Computed values

compound & symmetry & system & expt. & functional & remark & ionisation energy [eV] \\
\hline
InNaTe₂ & I4/mcm & (101)-oriented surface, slab thickness = 8.1 Å & - & PBE0@PBE & - & 5.76 \\
AlAs & - & (110)-oriented surface, slab thickness = 12.2 Å & AlAs (F-43m): ionisation energy = 6 eV & DFT-LDA & - & 5.53 \\
Ge & Ia3̄ & (110)-oriented surface, 9.8 Å film with H-terminated surfaces & - & optB86b-vdW & - & 4.39 \\
CuTe2Cl & P21/c & sheet, 1 layer & - & DFT-LDA & - & 5.29 \\
CoNiBr4 & C2/m & sheet, 2 layers & - & HSEsol & - & 7.24 \\
1T-HfS₂ & P3̄m1 & ultrathin sheet, layer count 4 & - & HSE06 hybrid DFT & - & 6.86 \\
Sb₂Se₃ & Pnma & ultrathin sheet, layer count 3 & Sb2Se3 (orthorhombic, Pbnm setting, Pnma): ionisation energy = 5.13 eV ((100) face, XPS valence band edge and secondary electron cut-off) & PBEsol+D3(BJ) & - & 5.08 \\
rhombohedral GeSe & - & (112̄0)-oriented surface, slab thickness = 21.5 Å & GeSe (orthorhombic layered, Pnma): ionisation energy = 5.48 eV (XPS) & DFT-LDA & - & 4.88 \\
Zn₃Hg₂SeTe₄ & Imm2 & (010)-oriented surface, slab thickness = 4.3 Å & - & PBE+D3 & - & 4.86 \\
SnPbO₂ & Pmma & ultrathin sheet, 1 monolayer & - & vdW-DF-cx & - & 4.42 \\
SnGe5 & Imm2 & (010) surface, 12.4 Å film, hydrogen-capped & - & PBE+D3(BJ) & - & 4.18 \\
2H-WSSe & - & ultrathin sheet, layer count 3 & - & r2SCAN+rVV10 & doubtful & 3.92 \\
Cd2V2O7 & C2/m & (110) surface, 10.9 Å film & - & DFT (PBE) & - & 7.19 \\
HfSeTe & - & ultrathin sheet & - & HSE06 hybrid DFT & doubtful & 4.97 \\
fluorite CdF₂ & - & (111)-oriented surface, slab thickness = 19.0 Å & CdF2 (Fm-3m): ionisation energy = 11.7 eV (photoemission threshold, Ar-sputtered and annealed surface, UPS) & DFT (PBEsol) & - & 8.29 \\
SnPtS2Se2 & Pm & sheet, 3 layers & - & HSE06@PBE & doubtful & 6.50 \\
ZnGeAs₂ & - & (110) surface slab, ≈8-Å-thick layer & - & DFT (PBEsol) & - & 4.90 \\
GaInAsSb & P3m1 & (112̄0)-oriented surface, slab thickness = 4.3 Å & - & B3LYP & - & 5.67 \\
GaInS₂ & R3m & ultrathin sheet, layer count 2 & - & DFT-LDA & doubtful & 5.68 \\
SiCO₄ & C222₁ & (110)-oriented surface, slab thickness = 9.0 Å & - & r2SCAN meta-GGA & - & 9.46 \\
Al₅P₄As & Imm2 & (100)-oriented surface, slab thickness = 3.9 Å & - & r2SCAN meta-GGA & - & 6.21 \\
Li3Ga2AlO6 & C2/m & (010) surface, 13.0 Å film & - & HSE06@PBE & - & 7.07 \\
AlGaPSb & R3m & (112̄0)-oriented surface, slab thickness = 8.2 Å & - & DFT (PBEsol) & - & 5.03 \\
BiSbTe₃ & R3m & ultrathin sheet, 1 monolayer & - & PBE+D3(BJ) & - & 5.10 \\
Mg5ZnO6 & Cmmm & (010) surface, 6.3 Å film & - & DFT-LDA & - & 4.67 \\
2H-MoTe₂ & - & ultrathin sheet, 1 monolayer & MoTe2 (P63/mmc): ionisation energy = 4.9 eV ((0001) face, photoemission) & r2SCAN+rVV10 & - & 5.08 \\
ZrSSe & P3m1 & ultrathin sheet, 1 monolayer & - & r2SCAN+D3(BJ) & doubtful & 6.17 \\
AlGaP₂ & Pmn2₁ & (100)-oriented surface, slab thickness = 7.7 Å & - & DFT (PBE) & - & 5.64 \\
ZnO & - & (101̄0)-oriented surface, slab thickness = 11.2 Å & ionisation energy = 7.82 eV ((10-10) face) & DFT (PBE) & - & 5.78 \\
Ga₂TeSe & P3m1 & ultrathin sheet, layer count 2 & - & HSE06@PBE & - & 5.32 \\
TaSiC₂ & R3m & (112̄0)-oriented surface, slab thickness = 6.4 Å & - & r2SCAN meta-GGA & - & 4.36 \\
Bi₂Sb₂SeTe₅ & - & neutral v_{Te} (site 3 of 5) in a sheet, 20-atom simulation cell & - & HSE06 hybrid DFT & doubtful & 4.71 \\